Calculated properties

Cd2HgS2Se in P3m1, trigonal was studied in PBE, where its shear modulus (Hill average) equals 15.74 GPa, its Young's modulus (Hill average) equals 42.67 GPa, its elastic constant C11 equals 75.55 GPa, its elastic constant C12 equals 38.56 GPa, its elastic constant C13 equals 33.52 GPa and its elastic constant C33 equals 80.71 GPa. Cr2VAs2I2 in C2/m, monoclinic was studied in MACE-MPA-0 (machine-learned potential), where its shear modulus (Hill average) equals 16.85 GPa and its Young's modulus (Hill average) equals 41.96 GPa. Within PET-OMat-S (machine-learned potential), PbGe9 in Imm2 is found to have a shear modulus (Hill average) of 33.86 GPa and a Young's modulus (Hill average) of 83.02 GPa. Within SevenNet-0 (machine-learned potential), In2PAs in R3m, rhombohedral is found to have a shear modulus (Hill average) of 22.24 GPa, a Young's modulus (Hill average) of 58.06 GPa, an elastic constant C11 of 83.53 GPa, an elastic constant C12 of 35.89 GPa, an elastic constant C13 of 32.14 GPa and an elastic constant C33 of 80.10 GPa. In6P5As in C222, orthorhombic was studied in PBE, where its shear modulus (Hill average) equals 30.18 GPa, its Young's modulus (Hill average) equals 77.07 GPa, its Poisson's ratio (Hill average) equals 0.277, its Vickers hardness (empirical estimate) equals 4.557 GPa and its longitudinal speed of sound in a polycrystal equals 4.553 km/s. Within PET-OMAD-S (machine-learned potential), ZrTi3Si3Ge in Pm, monoclinic is found to have a shear modulus (Hill average) of 82.73 GPa, a Young's modulus (Hill average) of 206.8 GPa, a Poisson's ratio (Hill average) of 0.250, a longitudinal speed of sound in a polycrystal of 6.885 km/s, a transverse speed of sound in a polycrystal of 3.975 km/s and an elastic Debye temperature of 526.6 K. Within rVV10, SnGeS2 in Pmc21, orthorhombic is found to have a shear modulus (Hill average) of 18.91 GPa, a Young's modulus (Hill average) of 47.33 GPa, a Poisson's ratio (Hill average) of 0.252 and a hole mass (harmonic mean over directions) of 0.719 m_e. B3 TiC was studied in PBE, where its shear modulus (Hill average) equals 38.67 GPa, its Young's modulus (Hill average) equals 107.6 GPa, its elastic constant C11 equals 192.5 GPa, its elastic constant C12 equals 151.9 GPa and its elastic constant C44 equals 59.51 GPa. When TiC (face centered cubic, Fm-3m) is measured, the shear modulus is 186 GPa. When TiC (fcc, Fm-3m) is measured, the Young's modulus is 450 GPa. AlP in P-6m2, hexagonal was studied in GFN1-xTB (tight binding), where its shear modulus (Hill average) equals 29.61 GPa, its Young's modulus (Hill average) equals 79.02 GPa, its energy relative to the zinc blende structure equals 328.9 meV/atom, its Poisson's ratio (Hill average) equals 0.335, its longitudinal speed of sound in a polycrystal equals 6.714 km/s and its transverse speed of sound in a polycrystal equals 3.348 km/s. Within PET-OMat-S (machine-learned potential), TiWIn6 in C2/m, monoclinic is found to have a shear modulus (Hill average) of 32.26 GPa, a Young's modulus (Hill average) of 84.81 GPa, a Poisson's ratio (Hill average) of 0.315, a longitudinal speed of sound in a polycrystal of 3.629 km/s, a transverse speed of sound in a polycrystal of 1.887 km/s and an elastic Debye temperature of 227.6 K. CoNi2Pt in P2/m was studied in EAM (force field), where its shear modulus (Hill average) equals 65.47 GPa, its Young's modulus (Hill average) equals 177.2 GPa, its Poisson's ratio (Hill average) equals 0.353, its longitudinal speed of sound in a polycrystal equals 4.662 km/s, its transverse speed of sound in a polycrystal equals 2.221 km/s and its elastic Debye temperature equals 328.4 K. Within LAK, rock-salt YN is found to have a shear modulus (Hill average) of 124.1 GPa, a Young's modulus (Hill average) of 298.3 GPa, an elastic constant C11 of 322.7 GPa, an elastic constant C12 of 88.63 GPa and an elastic constant C44 of 129.1 GPa. Co8GeSi7 in R3, rhombohedral was studied in MACE-MPA-0 (machine-learned potential), where its shear modulus (Hill average) equals 125.3 GPa, its Young's modulus (Hill average) equals 321.2 GPa, its elastic constant C11 equals 414.9 GPa, its elastic constant C12 equals 161.8 GPa, its elastic constant C13 equals 158.9 GPa and its elastic constant C33 equals 416.5 GPa. AuAgSn8 in C222 was studied in PET-OMat-S (machine-learned potential), where its shear modulus (Hill average) equals 7.58 GPa and its Young's modulus (Hill average) equals 21.63 GPa. Within LDA, TiSnSe4 in P3m1, trigonal is found to have a shear modulus (Hill average) of 18.61 GPa, a Young's modulus (Hill average) of 47.63 GPa, an elastic constant C11 of 119.1 GPa, an elastic constant C12 of 31.59 GPa, an elastic constant C13 of 15.04 GPa and an elastic constant C33 of 32.11 GPa. Within PET-MAD-S 1.6 (machine-learned potential), cubic HfO2 is found to have a shear modulus (Hill average) of 117.1 GPa, a Young's modulus (Hill average) of 306.8 GPa, an elastic constant C11 of 581.3 GPa, an elastic constant C12 of 112.2 GPa, an elastic constant C44 of 70.64 GPa and a Poisson's ratio (Hill average) of 0.310. When HfO2 (P21/c) is measured, the shear modulus is 109.2 GPa (powder, sonic resonance at room temperature). When HfO2 (phase not stated) is measured, the Young's modulus is 220 GPa and the Poisson's ratio is 0.2. TaC in P-6m2 (on the lattice of TaN) was studied in PET-OMat-S (machine-learned potential), where its shear modulus (Hill average) equals 144.1 GPa, its Young's modulus (Hill average) equals 379.6 GPa, its elastic constant C11 equals 545.6 GPa, its elastic constant C12 equals 243.2 GPa, its elastic constant C13 equals 212.9 GPa and its elastic constant C33 equals 698.4 GPa. Measurements on unstrained TaC (B1, Fm-3m) find a shear modulus of 220 GPa (300 K). Measurements on unstrained TaC (Fm-3m) find a Young's modulus of 560 GPa. Within MACE-MPA-0 (machine-learned potential), Si-I is found to have a shear modulus (Hill average) of 49.18 GPa, a Young's modulus (Hill average) of 124.0 GPa, an elastic constant C11 of 127.3 GPa, an elastic constant C12 of 65.86 GPa, an elastic constant C44 of 67.38 GPa and a Poisson's ratio (Hill average) of 0.261. In the lab, it shows a shear modulus of 66.2 GPa, a Young's modulus of 170 GPa (single crystal, LSI chip), a C11 of 165.77 GPa (diamond structure, 298 K), a C12 of 65 GPa (cubic, single crystal), a C44 of 79.6 GPa (cubic, single crystal, 298 K) and a Poisson's ratio of 0.28 (diamond cubic, 300 K, (100) orientation). monoclinic InSe in C2/m, monoclinic was studied in LDA, where its shear modulus (Hill average) equals 21.19 GPa and its Young's modulus (Hill average) equals 54.95 GPa. Ta2NbC3 in P-62m was studied in PET-OMat-S (machine-learned potential), where its shear modulus (Hill average) equals 134.7 GPa, its Young's modulus (Hill average) equals 345.0 GPa, its elastic constant C11 equals 405.4 GPa, its elastic constant C12 equals 191.6 GPa, its elastic constant C13 equals 144.1 GPa and its elastic constant C33 equals 611.5 GPa. Within Stillinger-Weber (force field), Zn3SeTe2 in P3m1 is found to have a shear modulus (Hill average) of 28.33 GPa, a Young's modulus (Hill average) of 74.83 GPa, an elastic constant C11 of 114.9 GPa, an elastic constant C12 of 54.38 GPa, an elastic constant C13 of 45.40 GPa and an elastic constant C33 of 107.5 GPa. CaAl2Si2-type BaCd2As2 was studied in PET-OMat-S (machine-learned potential), where its shear modulus (Hill average) equals 24.46 GPa, its Young's modulus (Hill average) equals 61.69 GPa, its elastic constant C11 equals 78.99 GPa, its elastic constant C12 equals 24.45 GPa, its elastic constant C13 equals 25.69 GPa and its elastic constant C33 equals 77.29 GPa. wurtzite InAs was studied in GFN1-xTB (tight binding), where its shear modulus (Hill average) equals 14.84 GPa, its Young's modulus (Hill average) equals 40.72 GPa, its elastic constant C11 equals 73.76 GPa, its elastic constant C12 equals 44.14 GPa, its elastic constant C13 equals 37.93 GPa and its elastic constant C33 equals 90.86 GPa. Experiment gives InAs (F-43m) a shear modulus of 28 GPa and a Young's modulus of 74 GPa. Within PET-OMat-S (machine-learned potential), AlVC2 in P3m1 is found to have a shear modulus (Hill average) of 40.01 GPa, a Young's modulus (Hill average) of 111.3 GPa, an elastic constant C11 of 250.2 GPa, an elastic constant C12 of 221.8 GPa, an elastic constant C13 of 90.42 GPa and an elastic constant C33 of 258.1 GPa.